C26H20N2 (C2): theory against experiment

Volume: calculated: r2SCAN+rVV10 9.18 Å³/atom | measured: 9.93 Å³/atom (150 K, diffraction)